TaNb5C3 [R3], neutral Nb vacancy (site 2 of 3), 36-atom cell, from the pure elements
functional: r2SCAN+SOC
remark: doubtful: it includes the strain energy of another functional's geometry
defect formation energy: 5.20 eV

Pd9AgSn2 [P4/mmm], Cu substituting for Pd (site 2 of 4), 1 in 18
functional: r2SCAN meta-GGA
lattice constant c: 11.98 Å
mean distance from the doped site to its 12 nearest neighbours: 2.802 Å
change in volume per atom: -0.571 %

RuCuZn$_{2}$, (110) film, approx. thickness 8 Å, Ni instead of the outermost Cu
functional: HSE06 hybrid DFT
calculated band gap: 0.00 eV

ZnAlAsS [R3m], (11$\bar{2}$0) slab, 3.9 Å thick layer
functional: N12
electron affinity: 2.88 eV

CaYCuSTe2 [Cmcm]
functional: r2SCAN meta-GGA
calculated widest gap near the Fermi level: 0.802 eV
calculated gap between filled and empty levels: 0.802 eV

ZrSnPtSe$_{3}$Te$_{3}$ [Cm]
functional: r2SCAN+D3(BJ)
calculated band gap: 0.00 eV

GeSiO$_{4}$ [P$\bar{4}$2$_{1}$m], $\mathrm{V_{Si}}^{×}$ defect, 24-atom supercell, elemental reference states
functional: LAK
remark: doubtful: it includes the strain energy of another functional's geometry
defect formation energy: 14.95 eV

ScRhPt2 [P4/mmm], neutral Pt-on-Sc antisite, 32-atom cell, from the pure elements
functional: SOGGA11
defect formation energy: 3.60 eV

Hf$_{3}$Ta$_{3}$Zr$_{2}$V [R3]
functional: vdW-DF2
density of states within about 0.4 eV of the Fermi level: 1.287 states/eV per atom

Hf$_{6}$BGe$_{2}$ [P31m], $\mathrm{Sc_{Hf}}$ defect (14-fold site), substitution level 1/18
functional: HSE06 hybrid DFT
substitution energy: 0.36 eV

CaTl$_{3}$ [Pm$\bar{3}$m], (111) slab, 16.5 Å thick layer
functional: r2SCAN+SOC
work function: 3.57 eV

Sc$_{8}$P$_{4}$Se$_{3}$S [Fmm2]
functional: r2SCAN meta-GGA
density of states within about 0.4 eV of the Fermi level: 0.370 states/eV per atom
energy of mixing from Sc2PSe and Sc2PS in the Pmmn structure: 3.323 meV/atom

Sr2PdGe2 [C2/m]
functional: r2SCAN meta-GGA
energy of formation: -0.74 eV per atom

γ-indium monoselenide, $\mathrm{Ta_{In}}$ defect (site 2 of 2), substitution level 1/14
functional: rev-vdW-DF2
net spin moment of the cell: 2.001 μB
largest spin moment on one atom: 1.037 μB

WNbS4 [P-6m2], neutral W vacancy, 24-atom cell
functional: r2SCAN+D3(BJ)
mean outward shift of the defect site's first shell of neighbours: 0.056 Å
largest shift of a host atom: 0.107 Å

Mg$_{4}$Zr$_{4}$PdAu$_{3}$In$_{4}$ [P$\bar{4}$3m]
functional: DFT (PBEsol)
remark: doubtful: the average over energy may be far from the value at the Fermi level itself, and can even change the other way
density of states within about 0.4 eV of the Fermi level: 0.480 states/eV per atom

Ni$_{3}$PtPd$_{3}$Al [C2/c]
functional: HSE06 hybrid DFT
remark: doubtful: it includes the strain energy of another functional's geometry
energy of mixing from Pt4Pd3Al and Ni4Pd3Al in the I4/mmm structure: -80.06 meV/atom

Ca$_{2}$AuNi$_{3}$Ge$_{4}$ [P$\bar{4}$m2], $\mathrm{Ge_{Ni}}^{×}$ defect (4-fold site), cell size N$_{atoms}$ = 30
functional: HSE06 hybrid DFT
density of states within about 0.4 eV of the Fermi level: 0.324 states/eV per atom

NiCr$_{2}$TiO$_{6}$ [R3], $\mathrm{Zr_{Ti}}$ defect, substitution level 1/4
functional: evGW0@r2SCAN
calculated widest gap near the Fermi level: 3.498 eV
calculated gap between filled and empty levels: 3.498 eV

Ti$_{4}$SnPN$_{2}$ [P$\bar{6}$m2], (11$\bar{2}$0) slab, 7.8 Å thick layer
functional: DFT (PBEsol)
surface energy: 1.96 J/m²

indium(III) phosphide, (110) slab, 14.5 Å thick layer
functional: mBEEF
ionization potential: 5.62 eV
experimental value: ionisation energy 5.85 eV ((110) face, photoemission)

Li$_{2}$Nb$_{2}$Se$_{3}$S [P3m1], (11$\bar{2}$0) slab, 8.6 Å thick layer
functional: MACE-MPA-0 (machine-learned potential)
surface energy: 0.93 J/m²

GaAlGe [F$\bar{4}$3m], (110) slab, 11.0 Å thick layer
functional: mBEEF
remark: doubtful: it includes the strain energy of another functional's geometry
surface energy: 0.71 J/m²

strontium orthostannate [Fddd]
functional: r2SCAN+rVV10
remark: doubtful: it includes the strain energy of another functional's geometry
energy of formation: -2.60 eV per atom